Calculated properties

| Compound | Symmetry | Case | experiment | Functional | Remark | Result |
|---|---|---|---|---|---|---|
| CuO12P3TiZn | R3c, #161 | neutral vacancy on the zinc sublattice (V_Zn), Zn-rich | - | r²SCAN | - | formation energy 6.2 eV |
| CuGaTeSe | Cc | (11-1) surface, ending in Cu over Se, from the bulk band edges | - | r2SCAN+rVV10 | - | valence band maximum below the vacuum level 4.8 eV |
| Ca2LuRuO6 | P21/c | (10-1) surface, ending in O over O, O and Ca, from the bulk band edges | - | r²SCAN | - | valence band maximum below the vacuum level 5.3 eV |
| AgInP2Se6 | P-31c, #163 | arsenic atom occupying a selenium lattice site (As_Se), in the growth that favours it most | - | r2SCAN+rVV10 with HSE06 band edges | - | formation energy (EF = Eg/2) 0.91 eV |
| Bi3InSe8Sn2 | C2/m, #12 | (20-1) surface plane, outermost layer a half-occupied layer of Bi, subsurface Sn, from the bulk band edges | - | r2SCAN+rVV10 | - | valence band maximum below the vacuum level 4.7 eV |
| BaIrO6Sb | P312, #149 | (10-10) surface plane, outermost layer a half-occupied layer of BaO2, subsurface Ir, from the bulk band edges | - | HSE06 | - | valence band maximum below the vacuum level 5.5 eV |
| BaO3Sr2 | P-3m1, #164 | (10-10) surface plane, outermost layer a half-occupied layer of BaO, subsurface SrO | - | r²SCAN | - | energy of occupied surface states above the valence band maximum 0.37 eV; surface LUMO depth below the bulk conduction band minimum 0.34 eV; directionally averaged tensile surface stress -0.2 N/m |
| Sr3GeN3 | R-3 | (10-11) surface, ending in Sr over N | - | r²SCAN | - | outward relaxation of surface Sr atoms relative to the slab center -0.11 angstrom |
| AlGa3P4 | I-42m, #121 | phosphorus antisite on the gallium site (P_Ga), site 2a at 0 0 0 | - | r2SCAN with HSE06 band edges | - | E_ZPL (electron capture, initial charge +2) 1.27 eV; reorganization energy for electron capture by the q = +2 defect 0.31 eV; mean phonon energy of the q → q − 1 electron-capture transition with q = +2 37 meV; lower-bound Huang-Rhys factor for capture of an electron by the defect with charge +2 8.5; classical barrier for nonradiative electron capture in the +2 charge state 0.73 eV; emission maximum assuming radiative electron capture by a center of charge +2 0.96 eV |
| cubic antiperovskite Ca3NP | - | - | volume = 21.16 Å³/atom (diffraction) | r²SCAN | - | volume per atom 21 Å^3/atom |
| BeZnGe2As4 | I-4 | (110) surface, ending in BeGeAs2 over As, from the bulk band edges | - | HSE06 | - | valence band maximum below the vacuum level 5.4 eV |
| C-type O3Y2 | - | defect pair of a vacancy on the yttrium sublattice and a vacancy on the oxygen sublattice (V_Y–V_O) | - | r²SCAN | - | (-1/-2) charge transition level above the VBM 3.57 eV; (-2/-3) charge transition level above the VBM 4.68 eV |
| CuSbS3 | R-3 | Sb vacancy, in the growth that favours it most | - | r2SCAN+rVV10 with HSE06 band edges | further charges may be stable | formation energy at the VBM for charge state +1 2.05 eV; formation energy at the VBM for charge state -1 3.51 eV; formation energy at the VBM for charge state -2 5.00 eV |
| InSe3Si | P-31m, #162 | fluorine atom occupying a selenium lattice site (F_Se) | - | HSE06 | further charges may be stable | (+1/-1) charge transition level above the VBM 1.58 eV; (+1/-1) charge transition level below the CBM 0.06 eV |
| chalcopyrite CuGaS2 | I-42d, #122 | - | - | r²SCAN | - | distance between the nearest copper and sulfur atoms 2.29 angstrom; distance between the nearest gallium and sulfur atoms 2.29 angstrom |
| O8RhSr4Ta | Cmmm, #65 | (010) surface plane, outermost layer 2 O, subsurface 2 Sr, from the bulk band edges | - | r²SCAN | - | CBM depth below vacuum 1.0 eV |
| luzonite-type InGa3P4 | P-43m | (100) surface, ending in half a plane of Ga over 2 P | - | r²SCAN | - | surface formation energy 1.1 J/m2 |
| P3Sr | C2/m, #12 | oxygen atom occupying a phosphorus lattice site (O_P), site 8j at 0.15 0.25 0.99 | - | r2SCAN with HSE06 band edges | further charges may be stable | (+1/-1) charge transition level above the VBM 0.19 eV; (+1/-1) charge transition level below the CBM 0.78 eV |
| GaMoO4 | I41md | (310) surface, ending in 2 O over 2 O, GaMo and 2 O, from the bulk band edges | - | r2SCAN+U | - | CBM depth below vacuum 4.8 eV |
| Ag5O4PTe | P4/nmm, #129 | (101) surface plane, outermost layer 2 O, subsurface O | - | r²SCAN | - | calculated surface bandgap Eg 0.73 eV |
| Ni2SiSr | Pmmn, #59 | (011) surface plane, outermost layer Sr, subsurface Ni | - | r²SCAN | - | outward relaxation of surface Sr atoms relative to the slab center -0.09 angstrom |
| bixbyite O3Sc2 | - | Pd_i diffusion, doubly positive, unpaired electrons: 2 | - | HSE06 | If the spin changes on the way, to 0 unpaired electrons, the barrier in r2SCAN could be as low as 1.37 eV; If the spin changes on the way, to 0 unpaired electrons, the barrier in HSE06 could be as low as 1.28 eV | 3D migration barrier 2.07 eV |
| HN2P | P2_12_12_1, #19 | (001) surface plane, outermost layer H, subsurface N and P | - | r²SCAN | - | surface formation energy 1.6 J/m2 |
| ZnWO3F2 | Cmcm | Li on Zn's site, in the growth that favours it most | - | r2SCAN with HSE06 band edges | further charges may be stable | formation energy at the VBM for charge state 0 1.86 eV; formation energy at the VBM for charge state -1 3.24 eV |